DFT results

wurtzite aluminum antimonide (space group P6₃mc)
functional: TPSS
mean atomic volume: 29.9 A^3/atom
experimental value: AlSb (F-43m): volume = 28.86 Å³/atom (diffraction)

wurtzite ZnO (space group P63mc), -1% uniaxial strain along [0001]
functional: Tersoff (force field)
mean atomic volume: 11.8 A^3/atom
experimental value: unstrained ZnO (P63mc): volume = 11.90 Å³/atom (298 K, diffraction)

c-boron arsenide
functional: GFN1-xTB (tight binding)
mean atomic volume: 13.1 A^3/atom
experimental value: volume = 13.63 Å³/atom (diffraction)

B₂NP (space group P4̄m2), +3% axial strain in the [001] direction
functional: PBE
mean atomic volume: 8.9 A^3/atom

C15 CaIr₂ (space group Fd3̄m)
functional: PBEsol
mean atomic volume: 17.5 A^3/atom

Ta₃V (space group Fm3̄m)
functional: PBE
mean atomic volume: 17.2 A^3/atom

LaNi₂Si₂ (space group I4/mmm)
functional: MACE-MPA-0 (machine-learned potential)
mean atomic volume: 16.5 A^3/atom

diamond cubic silicon (space group Fd3̄m)
functional: RPBE
mean atomic volume: 20.8 A^3/atom
experimental value: volume = 20.02 Å³/atom (diffraction)

Ga₂AlNAs₂ (space group I4̄m2), +2% (001) biaxial strain
functional: PBE
mean atomic volume: 19.6 A^3/atom

MgZn₂O₃ (space group P3m1), +0.5% axial strain in the [0001] direction
functional: PBEsol
mean atomic volume: 11.8 A^3/atom

tetragonal PbTiO3 (space group P4mm), -1% biaxial strain in the (001) plane
functional: r²SCAN
mean atomic volume: 13.1 A^3/atom
experimental value: unstrained PbTiO3 (P4mm): volume = 12.66 Å³/atom (90 K, diffraction)

GaAlSb2 (space group P-4m2)
functional: PBEsol
mean atomic volume: 29.0 A^3/atom

ordered BaSe₀.₂₅S₀.₇₅ (space group Pm3̄m)
functional: PBEsol
mean atomic volume: 32.8 A^3/atom

NaAlSi (space group P4/nmm)
functional: r²SCAN
mean atomic volume: 20.6 A^3/atom
experimental value: volume = 21.03 Å³/atom (diffraction)

wurtzite zinc selenide (space group P6₃mc)
functional: Stillinger-Weber (force field)
mean atomic volume: 22.8 A^3/atom
experimental value: volume = 22.39 Å³/atom (diffraction)

TaTiC (space group R3m)
functional: PET-OMat-S (machine-learned potential)
mean atomic volume: 13.6 A^3/atom

ZrVGe₂ (space group P4/mmm)
functional: PBEsol
mean atomic volume: 17.7 A^3/atom

Ag₂CuTi (space group P3m1)
functional: rev-vdW-DF2
mean atomic volume: 15.8 A^3/atom

HfTiN2 (space group R3m)
functional: PBEsol
mean atomic volume: 13.1 A^3/atom

BaCu2Se2 (space group I4/mmm)
functional: PBEsol
mean atomic volume: 20.7 A^3/atom
experimental value: volume = 21.52 Å³/atom (diffraction)

infinite-layer CaCuO₂, +1% (100) biaxial strain
functional: PET-OMat-S (machine-learned potential)
mean atomic volume: 12.2 A^3/atom

delta-Al₃Ni₂
functional: PBEsol
mean atomic volume: 13.5 A^3/atom

Ti₂CN (space group P4/mmm)
functional: LDA
mean atomic volume: 9.4 A^3/atom

rock-salt rubidium bromide
functional: PBE
mean atomic volume: 43.2 A^3/atom
experimental value: volume = 40.65 Å³/atom (diffraction)